Q: What does r2SCAN meta-GGA give for Mn6PtNiN2 (space group P4/mmm)?
A: The density of states within about 0.2 eV of the Fermi energy is 1.196 states/eV per atom.

Task: estimate the DFT-LDA result for ordered GaTe0.5Se0.5 (space group P63mc, No. 186).
Answer: ΔE_f -0.4 eV per atom

Q: What does r2SCAN meta-GGA give for ordered Ta0.75Nb0.25C (space group P2/c, No. 13) (remark: doubtful: it includes the strain energy of another functional's geometry)?
A: The ΔE_f is -0.7 eV per atom.

Q: What does WC give for Bi3Zr5Sb (space group P63/mcm, No. 193)?
A: The calculated VBM–CBM gap is 0.0 eV.

Task: estimate the SevenNet-0+D3(BJ) (machine-learned potential) result for reidite (ZrSiO4) (space group I41/a).
Answer: cell volume per atom 10 Å^3/atom
As measured, it has a volume of 10.09 Å³/atom (diffraction).

Task: estimate the r2SCAN+rVV10 result for MoZrTe4 (space group Pmn21, No. 31).
Answer: density of states within about 0.4 eV of the Fermi energy 0.503 states/eV per atom

Q: What does DFT-LDA give for zinc-blende MgO?
A: The calculated minimum direct band gap is 3.708 eV.
Experiment gives MgO (Fm-3m) a band gap of 7.8 eV.

Q: What does DFT (PBEsol) give for GeTiO4 (space group P-3m1, No. 164) (+1.5% uniaxial strain along [11-20])?
A: The average lateral strain is -0.590 %.

Q: What does DFT (PBE) give for Nb (space group Fm-3m, No. 225)?
A: The density of states within about 0.2 eV of the Fermi energy is 1.516 states/eV per atom and the average v_F is 4.925 10⁵ m/s.

Q: What does SevenNet-l3i5 (machine-learned potential) give for TiHfPb2O6 (space group Amm2, No. 38)?
A: The softest optical mode frequency at q = 0 (negative if unstable) is 28.32 1/cm.

Q: What does PET-OMAD-S (machine-learned potential) give for FeAl3 (space group Pm-3m, No. 221) (-2.4% biaxial strain in the (110) plane)?
A: The cell volume per atom is 13 Å^3/atom.

Task: estimate the DFT (PBE) result for rock-salt CdTe.
Answer: bulk elastic modulus 47 GPa
In experiments on it, the bulk modulus is 68.7 GPa (6-coordinate, high-pressure phase).

Q: What does r2SCAN meta-GGA give for ordered Zr0.5Ti0.5O2 (space group Pmn21, No. 31) (remark: doubtful)?
A: The orientationally averaged effective hole mass (harmonic average) is 4.359 m₀.

Q: What does DFT (PBEsol) give for ordered ZnS0.5Se0.5 (space group P3m1, No. 156) (+4.5% biaxial strain in the (0001) plane)?
A: The lattice strain Δd/d_0 of the (0001) planes is -2.723 %.

Q: What does DFT (PBEsol) give for TiO2 (space group Pnma) (+1.5% shear strain between [100] and [010])?
A: The average nearest-neighbor distance is 1.824 angstrom, the shortest Ti–neighbor distance in the first coordination shell is 1.770 angstrom and the maximum first-shell bond length around titanium is 1.981 angstrom.

Q: What does PET-OMat-S (machine-learned potential) give for TiZrSr2O6 (space group I4/m, No. 87) (-3% biaxial strain in the (110) plane)?
A: The E(ε) − E(0) is 27.64 meV per atom and the mean in-plane stress σ_∥ (positive = tensile) is -11.75 GPa.

Q: What does DFT (PBEsol) give for ordered In0.5Sc0.5N (space group P3m1, No. 156)?
A: The softest optical mode frequency at q = 0 (negative if unstable) is 121.5 1/cm and the relative permittivity ε_r (electronic contribution, averaged over directions) is 6.944.

Q: What does DFT (PBEsol) give for a 2D sheet of GeSe (-2% biaxial strain in its plane) (remark: doubtful: the k-points may have missed a band edge, or a crossing of bands)?
A: The calculated minimum direct band gap is 0.816 eV.

Task: estimate the DFT-LDA result for wurtzite InAs (space group P63mc, No. 186) (remark: doubtful).
Answer: shear modulus (VRH average) 26.38 GPa, VRH Young's modulus 68.93 GPa, C11 97.07 GPa, C12 46.63 GPa, C13 32.77 GPa and C33 116.3 GPa
As measured, InAs (F-43m) has a shear modulus of 28 GPa and a Young's modulus of 74 GPa.

Task: estimate the RPBE result for a 2D sheet of GeSb2S4 (+1% biaxial strain in its plane) (remark: doubtful: so small a gap may close between the k-points).
Answer: calculated VBM–CBM gap 0.1 eV

Task: estimate the optB86b-vdW result for Ba2SiGeF12 (space group C2/m, No. 12).
Answer: calculated VBM–CBM gap 6.2 eV

Task: estimate the HSE06@PBE result for a 2D sheet of BN (-1.5% biaxial strain in its plane).
Answer: calculated VBM–CBM gap 5.6 eV

Q: What does optB88-vdW give for PbSrF4 (space group R-3m)?
A: The orientationally averaged effective hole mass (harmonic average) is 4.828 m₀, the shear modulus (VRH average) is 25.25 GPa, the VRH Young's modulus is 68.44 GPa, the C11 is 111.5 GPa and the C12 is 59.66 GPa.

Q: What does DFT (PBEsol) give for ZrMnIn2Te4 (space group I-42m, No. 121) (remark: doubtful: the gap is so narrow that the bands may be crossed or inverted)?
A: The calculated VBM–CBM gap is 0.1 eV.

Q: What does DFT (PBE) give for SnCuIn2 (space group Fm-3m, No. 225) (remark: without LO-TO splitting)?
A: The highest-frequency Γ mode without LO–TO splitting is 94 1/cm.

Q: What does LDA (VWN) give for HfAl2BaO6 (space group P4/mmm, No. 123)?
A: The average electron effective mass is 0.53 m₀.

Q: What does r2SCAN meta-GGA give for a 2D sheet of Y2Sb4Te9 (on the lattice of Bi2Sb4Te9)?
A: The EA is 4.2 eV.

Task: estimate the GFN1-xTB (tight binding) result for InGaN2 (space group P3m1) (-4.5% uniaxial strain along [1-100], other dimensions held).
Answer: softest optical mode frequency at q = 0 (negative if unstable) 76.43 1/cm

Q: What does DFT (PBE) give for Ga3PNSb (space group P3m1, No. 156) (remark: without LO-TO splitting)?
A: The highest-frequency Γ mode without LO–TO splitting is 534 1/cm.

Q: What does LAK give for Ba2TiTaO6 (space group P4/mmm) (remark: doubtful: it includes the strain energy of another functional's geometry)?
A: The ΔE_f is -3.4 eV per atom.

Task: estimate the DFT (PBEsol) result for ordered InP0.25As0.75 (space group R3m, No. 160) (remark: without LO-TO splitting).
Answer: highest-frequency Γ mode without LO–TO splitting 307 1/cm

Task: estimate the DFT (PBEsol) result for TaCuS3 (space group Pnma, No. 62) (+2.4% biaxial strain in the (001) plane, other dimensions held).
Answer: calculated minimum direct band gap 0.522 eV
Measurements on TaCuS3 (Pnma) find an optical gap of 1.0 eV (roughly, at an unstated temperature, by diffuse reflectance, on a powder).